Calculations on CsRbCd2F6 (space group Fm-3m) (-1% uniaxial strain along [111]) with PET-OMat-S (machine-learned potential) yield a volume of 19 Å³/atom.
With MACE-MPA-0 (machine-learned potential), we obtain for ordered ZnSe₀.₇₅S₀.₂₅ (space group No. 221) a volume of 19 Å³/atom.
With rev-vdW-DF2, we obtain for In₂PI (space group No. 187) (at 1 GPa) a volume of 35 Å³/atom.
Calculations on LaCrSi₂O₇ (space group No. 67) with PBE+U yield a volume of 12 Å³/atom.
With PBE, we obtain for Co₃PdTe₄ (space group No. 10) (remark: doubtful) a volume of 19 Å³/atom.
With MACE-MPA-0 (machine-learned potential), we obtain for RuFe₂Pd (space group No. 123) (remark: not the ground state) a volume of 14 Å³/atom.
Calculations on neighborite (NaMgF₃) (+1.5% biaxial strain in the (001) plane) with r2SCAN yield a volume of 11 Å³/atom. Experimentally, unstrained NaMgF3 (Pnma) has a volume of 11.29 Å³/atom (300 K, diffraction).
With PET-OMAD-S+D3(BJ) (machine-learned potential), we obtain for chalcopyrite ZnSnP₂ (+0.8% biaxial strain in the (100) plane) a volume of 22 Å³/atom.
Calculations on Sr₂MgOsO₆ (space group No. 225) with PBEsol yield a volume of 12 Å³/atom.
Calculations on Pb₂Si₃C₃Sn₂ (space group No. 156) with rev-vdW-DF2 yield a volume of 19 Å³/atom.
Calculations on Mg₅ZnO₆ (space group No. 12) (-0.75% biaxial strain in the (010) plane) with rigid-ion Morse (force field) yield a volume of 9 Å³/atom.
With PBEsol, we obtain for beta-CoAl (at 9 GPa) a volume of 11 Å³/atom.
Calculations on W4S5Se3 (space group Pm) with PET-OMat-S+D3(BJ) (machine-learned potential) yield a volume of 19 Å³/atom.
Calculations on TiS₂ (space group No. 164) with r2SCAN+rVV10 yield a volume of 19 Å³/atom. Experimentally, it has a volume of 18.96 Å³/atom (diffraction).
With PET-OMAD-S (machine-learned potential), we obtain for ordered Sn₀.₂Si₀.₈C (space group No. 160) a volume of 11 Å³/atom.
Calculations on ordered Sc₀.₇₅Al₀.₂₅N (space group No. 12) with r2SCAN yield a volume of 11 Å³/atom.